Simulation summary

Compound; Symmetry; System; expt.; Method; Remark; Result
4Hb-TaSe₂; P6₃/mmc; -; -; TM; -; density of states within about 0.4 eV of the Fermi level 0.544 states/eV per atom
Al1 As2 In5 Sb4; Pm; neutral V_In center (site 4 of 5), 24-atom cell, from the pure elements; -; r2SCAN+D3(BJ)-ATM; doubtful; formation energy 3.37 eV
Ba2 Ga3 Mg6; P31m; -; -; TM; -; density of states within about 0.4 eV of the Fermi level 0.684 states/eV per atom
Li2 Mn1 Se4 Zr1; P2/m; neutral Zr_Li center (site 1 of 2), 32-atom cell; -; HSE03; not the ground state; "net spin moment of the cell 19.01 μB; largest spin moment on one atom 4.572 μB"
Pd4Ni4Sn3Ge; Cm; -; -; DFT (PBEsol); -; computed band gap 0.00 eV
Cu2 Ga1 Ti3; P4/mmm; Hg_Ga center, 1 in 4; -; r2SCAN meta-GGA; -; "lattice constant a 2.808 Å; lattice constant c 11.25 Å; mean distance from the doped site to its 12 nearest neighbours 2.832 Å; change in volume per atom 1.855 %"
ordered Ba₀.₅Sr₀.₅PtIn₂; P1̄; -; -; r2SCAN meta-GGA; doubtful: it includes the strain energy of another functional's geometry; formation energy -0.78 eV per atom
chalcopyrite ZnSiP₂; I4̄2d; -; band gap 2.1 eV (chalcopyrite, earlier experiments on single crystals); TASK; -; "computed widest gap near the Fermi level 2.030 eV; computed gap between filled and empty levels 2.030 eV"
Al5 As3 Ga1 P3; Pmm2; neutral P_Al center (site 5 of 5), 24-atom cell, from the pure elements; -; SCAN; doubtful: it includes the strain energy of another functional's geometry; formation energy 3.11 eV
Al1 Cu6(112̄0); R3̄m; 5.2 Å film; -; PET-OMat-S (machine-learned potential); -; surface energy 1.48 J/m²
Fr2 Se2 Zn1; Ibam; Ga_Zn center, 1 in 6; -; r2SCAN meta-GGA; -; "lattice constant a 7.619 Å; lattice constant b 14.76 Å; lattice constant c 6.782 Å; mean distance from the doped site to its 4 nearest neighbours 2.645 Å; change in volume per atom 1.024 %"
Sn1 Ta8; I4/mmm; -; -; BEEF-vdW; doubtful: it includes the strain energy of another functional's geometry; formation energy 0.02 eV per atom
O7 P2 V1; P1; neutral v_O center (site 2 of 4), 40-atom cell, from the pure elements; -; r2SCAN+D3(BJ)-ATM; doubtful: it includes the strain energy of another functional's geometry; formation energy 4.32 eV
O8 Pd3 Sb1; R3̄m; neutral Heᵢ center, 24-atom cell, from the pure elements; -; HSE06 hybrid DFT; doubtful: it includes the strain energy of another functional's geometry; formation energy 0.41 eV
Ga1 Mg2 Pt1 Sr1; -; (100) thin film, about 9 Å thick, with In for the outermost Ga; -; HISS; -; computed band gap 0.00 eV
Cu1 Mn1 Pt3(010); Cmcm; 9.2 Å film; -; r2SCAN+rVV10; not the ground state; work function 5.64 eV
Ag1 La2 Si2; C2/m; -; -; HSE06 hybrid DFT; doubtful: it includes the strain energy of another functional's geometry; formation energy -0.68 eV per atom
In2Al3PAs4; P1; neutral As interstitial, 30-atom cell; -; DFT (PBEsol); doubtful; "net spin moment of the cell 0.486 μB; largest spin moment on one atom 0.084 μB"
α-Ti₃AlC₂; -; -; -; vdW-DF3-opt1; -; density of states within about 0.4 eV of the Fermi level 0.330 states/eV per atom
ordered In₀.₈Ga₀.₂As₀.₈Sb₀.₂(010); Cm; 4.3 Å film; -; r2SCAN meta-GGA; -; surface energy 0.43 J/m²
V8O; P42/mnm; -; -; r2SCAN meta-GGA; -; formation energy -0.55 eV per atom
ordered In₀.₂₅Ga₀.₅Al₀.₂₅Sb; I4̄2m; neutral Hᵢ center, 32-atom cell, from the pure elements; -; HSE06 hybrid DFT; doubtful: it includes the strain energy of another functional's geometry; formation energy 1.67 eV
Ba2AuTe2F2; P-4m2; -; -; HSE06 hybrid DFT; -; density of states within about 0.4 eV of the Fermi level 0.374 states/eV per atom
Ga1 La1 Pd4; Cmmm; -; -; r2SCAN meta-GGA; -; density of states within about 0.4 eV of the Fermi level 0.338 states/eV per atom